MgNaO4P (space group #14); r2SCAN; magnetization M: 0.0 μ_B/atom
ErNaS2 (space group #166); rev-vdW-DF2; atomic volume: 22 A^3/atom [lab value: volume 22.11 Å³/atom (293 K, diffraction)]
Co3Ge2Mn (space group #71); r2SCAN; formation energy from the elements: -0.2 eV per atom
BaCl4Pd (space group #140); r2SCAN+rVV10; magnetization M: 0.0 μ_B/atom
CoHf2 (space group #70), spin polarization neglected; PBE; crystal density: 12.77 g/cc; cohesive energy: 6.23 eV per atom; DOS at the Fermi level: 1.21 per eV per atom
Ti2Sn (space group P63/mmc); r2SCAN; formation energy from the elements: -0.2 eV per atom
TlI (space group Fm-3m); r2SCAN+rVV10; crystal density: 6.55 g/cc; decomposition energy ΔE_d (compound minus competing phases): 20 meV atom⁻¹; cohesive energy: 2.61 eV per atom [lab value: TlI (Cmcm): density 7.09 g/cm³ (288 to 298 K), cohesive energy 425 kJ/mol (heats of formation)]
PSiV (space group #129); LDA; crystal density: 4.80 g/cc; DOS at the Fermi level: 0.18 per eV per atom
BrKO3 (space group #160); PBE; magnetization M: 0.0 μ_B/atom
CsMgFeSe3 (space group Cmcm); r2SCAN+rVV10; formation energy from the elements: -1.1 eV per atom
Li2O3Ti (space group #12); r2SCAN; formation energy from the elements: -2.9 eV per atom [lab value: Li2O3Ti (C2/c): formation enthalpy -1670 kJ/mol (298 K, Kubaschewski's thermochemical tables)]
LiMnAsO4 (space group Pnma); r2SCAN+U; atomic volume: 12 A^3/atom
FeSe2 (space group #64); r2SCAN; calculated VBM–CBM gap: 0.3 eV [lab value: FeSe2 (Pnnm): band gap 0.9 eV]
F8MnSb (space group #15); r2SCAN+U+rVV10; formation energy from the elements: -2.5 eV per atom
Cl2Fe (space group #12), element: Fe; r2SCAN+U+V; average linear-response Hubbard U (r2SCAN): 4.84 eV; average intersite interaction V with the ligands from r2SCAN linear-response theory: 0.01 eV
FeLi2NiO4 (space group #15); r2SCAN+U; magnetization M: 0.0 μ_B/atom
orthorhombic EuO3Sc; r2SCAN; formation energy from the elements: -3.5 eV per atom
CdFNaO (space group #129); r2SCAN; r2SCAN high-frequency relative permittivity: 3.48
Hf4La2O11 (space group #8), gap: HSE06, wavelength: 589, thickness: 500; an independent-particle absorption spectrum (r2SCAN, shifted to HSE06's gap); Abbe value: 46.6
NaO3RbTi (space group #63); r2SCAN; formation energy from the elements: -2.7 eV per atom
NiO6SbSr2 (space group #87); r2SCAN+U; atomic volume: 12 A^3/atom
Ag2SeTe (space group #19); PBE; formation energy from the elements: 0.0 eV per atom
Ba2ClN (space group #166); GW (G0W0 from r2SCAN); calculated VBM–CBM gap: 2.2 eV
Al3PSe3 (space group #25); r2SCAN; atomic volume: 24 A^3/atom